DFT results

Calculations on Mn₄SeTe₃ (Pmm2) with rev-vdW-DF2 yield a unit cell dimension a of 4.062 angstrom, a unit cell dimension b of 4.064 angstrom, a c-axis lattice parameter of 12.05 angstrom, a crystallographic density D_x of 5.687 g/cm3, an average nearest-neighbour interatomic distance of 2.587 angstrom and a shortest Te–neighbor distance in the first coordination shell of 2.652 angstrom. With revPBE, we obtain for Ti₂NbTa₂C₅ (R3m) (+1% (101̄0) biaxial strain) a density of electronic states g(E) within roughly 0.2 eV on either side of the Fermi level of 0.311 states/eV per atom. With PET-OMat-S+D3(BJ) (machine-learned potential), we obtain for In₃PAs₂ (P6₃mc) a volume per atom of 27.6 Å³ per atom. With r²SCAN, we obtain for Sc₂AlN₃ (P3̄m1) a calculated VBM–CBM gap of 0.69 eV. Calculations on Ga₈Se₇S (P3m1) with PET-OMAD-S+D3(BJ) (machine-learned potential) yield a volume per atom of 22.5 Å³ per atom. Calculations on ZnSiO3 (C2/m) with LAK (remark: doubtful) yield a m_h* (harmonic average over directions) of 1.248 mₑ. Calculations on Ba₂LaSbO₆ (Fm3̄m) with PBE yield a volume per atom of 16.7 Å³ per atom. With MACE-MPA-0 (machine-learned potential), we obtain for Mo₁₂Pt₂AgAl (P2/m) (remark: without LO-TO splitting) an ω_max(Γ) of 291 cm^-1. With LDA, we obtain for a sheet of GeSe (+1.5% biaxial strain in its plane) an average nearest-neighbour interatomic distance of 2.541 angstrom, a vertical height h between the lowest and highest atoms of 2.777 angstrom, a shortest Se–neighbor distance in the first coordination shell of 2.541 angstrom and a longest Se–X distance (X = first-shell neighbor) of 2.599 angstrom. Calculations on In4P3As (Amm2) with PBEsol yield a crystallographic density D_x of 4.995 g/cm3, an average nearest-neighbour interatomic distance of 2.556 angstrom, a unit cell dimension a of 4.195 angstrom, a unit cell dimension b of 8.388 angstrom, a c-axis lattice parameter of 11.85 angstrom and an average In-site bond length (4 nearest neighbors) of 2.568 angstrom. Calculations on a two-dimensional crystal of GaSe with PBEsol yield a m_e* of 0.15 mₑ. Calculations on Ca2TiGeO6 (R3) with PBE yield a lowest zone-centre optic mode frequency (negative when imaginary) of 169.7 cm^-1. With EAM (force field), we obtain for Ni₃Fe (R3̄m) (+2% (0001) biaxial strain) a volume per atom of 11.4 Å³ per atom. Measurements on unstrained Ni3Fe (Pm-3m) find a volume of 11.14 Å³/atom (diffraction). With PBEsol, we obtain for Ti₅CN₄ (C2/m) a formation energy per atom of -1.77 eV atom⁻¹. With r2SCAN+D3(BJ), we obtain for AlB₃N₃P (Pmm2) (remark: doubtful: it includes the strain energy of another functional's geometry) a formation energy per atom of -0.32 eV atom⁻¹. With PBEsol, we obtain for SrAlSi (P6̄m2) (remark: without LO-TO splitting) an ω_max(Γ) of 432 cm^-1.